First-principles data

| formula | space group | system | method | remark | bulk elastic modulus [GPa] | measured |
|---|---|---|---|---|---|---|
| AgF6Tc | R-3 | - | DFT (PBEsol) | - | 13 | - |
| CdS2Te2Zn3 | R3m | - | PET-OMAD-S+D3(BJ) (machine-learned potential) | - | 59 | - |
| HfIrRuSi2 | I-4m2 | - | HISS | - | 237 | - |
| MgRh2CuB | P4/mmm | - | SevenNet-l3i5 (machine-learned potential) | - | 163 | - |
| otavite (CdCO3) | R-3c | at 4.5 GPa | DFT (PBEsol) | - | 124 | CdCO3 (R-3c): bulk modulus 98 GPa (powder, 295 K, X-ray P-V data to 7.3 GPa) |
| AgMoPt2 | P4/mmm | - | DFT (PBEsol) | - | 224 | - |
| BrCl3Se2Sr4 | Cm | - | PET-MAD-S 1.6 (machine-learned potential) | - | 19 | - |
| CaPtRuSi2 | I-4m2 | - | MACE-MPA-0 (machine-learned potential) | - | 123 | - |
| GaHfNi4 | Cmmm | - | SevenNet-0 (machine-learned potential) | - | 179 | - |
| Ta2CrFe | P4/mmm | - | hybrid DFT (HSE06) | doubtful | 158 | - |
| La2InCd | P4/mmm | - | DFT (PBEsol) | - | 50 | - |
| AlGa3P3Sb | P3m1 | - | GFN1-xTB (tight binding) | - | 65 | - |
| Ba2PtCuSb2 | P-6m2 | - | PET-OMAD-S (machine-learned potential) | - | 54 | - |
| Ta6TiV | P4/mmm | - | DFT (PBEsol) | - | 191 | - |
| Ag2MgSc3 | P4/mmm | - | PET-MAD-S 1.6 (machine-learned potential) | - | 63 | - |
| HfN4Nb3 | Pmm2 | - | MACE-MPA-0 (machine-learned potential) | - | 339 | - |
| Mn3V | Pm-3m | - | DFT (PBEsol) | - | 274 | - |
| Sc3OsRuAu | I4/mmm | - | DFT (PBEsol) | - | 150 | - |
| Al2Mn3Nb | P4/mmm | - | HISS | - | 72 | - |
| In4Al3N7 | R3m | - | PET-MAD-S 1.6 (machine-learned potential) | - | 163 | - |
| CaFe4Ge4Sr | Cmmm | - | PET-OMat-S (machine-learned potential) | - | 64 | - |
| AuAgCuZn | F-43m | - | PET-OMat-S (machine-learned potential) | - | 112 | - |
| CdCu2O4Si | C2/m | - | PBE0 | - | 150 | - |
| Ba2LiAgP2 | C2/m | - | DFT (PBEsol) | - | 50 | - |